Calculated properties

Formula & Symmetry & System & Functional & Remark & Result & expt. \\
\hline
In2PAs(1 0 0) surface & #31 & 8.6 Å thick film & GGA-PBE & - & valence band maximum below the vacuum level 5.1 eV & - \\
L12 Au3Pd & #221 & neutral interstitial Au, 32-atom cell, Pd-rich growth conditions & r²SCAN & doubtful: it includes the strain energy of another functional's geometry & defect formation energy 3.3 eV & - \\
TiGeO4 & #113 & neutral interstitial O, periodic cell with 24 atoms & HSE & - & theoretical largest Eg near the Fermi energy 3.749 eV; theoretical HOMO-LUMO gap 3.749 eV & - \\
WIrO4 & Cmmm & (010) surface, 10.1 Å film & GGA-PBE & - & electronic density of states near the Fermi level (within about 0.2 eV) 0.438 states/eV per atom & - \\
ScInCu2O4 & #164 & - & r2SCAN+D3(BJ) & - & ΔHf -2.0 eV atom⁻¹ & - \\
B4N3P & #8 & Si replacing B (next to 2 N), 1-in-16 replacement & r²SCAN & - & length of lattice vector a 9.220 angstrom; cell length b 2.759 angstrom; c-axis length 4.838 angstrom; average nearest-neighbor distance at the 2-coordinate dopant site 1.722 angstrom; ΔV/V (per-atom volumes) 3.710 % & - \\
VBiP2Br2 & #6 & neutral P vacancy (next to 2 V), periodic cell with 24 atoms & PBE+D3(BJ) & - & electronic density of states near the Fermi level (within about 0.4 eV) 0.471 states/eV per atom; spin polarisation in the vicinity of the Fermi level 59.09 %; net μ_spin per cell 3.044 μ_B; largest on-site spin moment 0.808 μ_B & - \\
epsilon-copper(I) antimonide(1 0 0) surface & - & 6.4 Å thick film & r²SCAN & - & vacuum work function 4.5 eV & - \\
pyrite-type palladium diselenide & - & - & GGA-PBEsol & - & mean atomic volume 19 Å3/atom & PdSe2 (Pbca): volume 21.20 Å³/atom (diffraction) \\
rock-salt stannous selenide(0 0 1) surface & #225 & 17.8 Å thick film & r²SCAN & doubtful: it includes the strain energy of another functional's geometry & surface energy γ 0.1 J/m2 & - \\
Hf2ZrTiN4 & I4/mmm & Se substituting for N (next to 2 Hf, 2 Ti and 2 Zr), 1 in 16 & GGA-PBE & doubtful: it includes the strain energy of another functional's geometry & ΔE_sub 4.3 eV & - \\
Al2Ga3AsSb4 & #44 & neutral Sb vacancy (site 1 of 4), 50-site supercell, all Δμ = 0 relative to the elemental phases & PET-MAD-S 1.6 (machine-learned potential) & - & defect formation energy 3.3 eV & - \\
MoVN2(10-10) surface & #164 & 9.6 Å thick film & r²SCAN & - & vacuum work function 4.3 eV & - \\
Hf2SiGeO8 & #2 & - & PW91 & doubtful: it includes the strain energy of another functional's geometry & ΔE_mix vs. C2/m Hf3GeO8 and C2/m Si3GeO8 64.64 meV/atom & - \\
Bi2Sb2SeS3Te2 & #6 & - & PET-MAD-S 1.6+D3(BJ) (machine-learned potential) & - & G_Hill 17.95 GPa; Young's modulus (Voigt–Reuss–Hill average) 45.96 GPa; ω_max(Γ) of the simulation cell 250.9 cm⁻¹; ΔE_mix vs. P2/m BiSbSe2Te and P2/m BiSbS2Te -0.471 meV/atom; VRH Poisson's ratio 0.280 & - \\
RhLi4H4 & #87 & - & r²SCAN & doubtful: it includes the strain energy of another functional's geometry & ΔHf -0.5 eV atom⁻¹ & - \\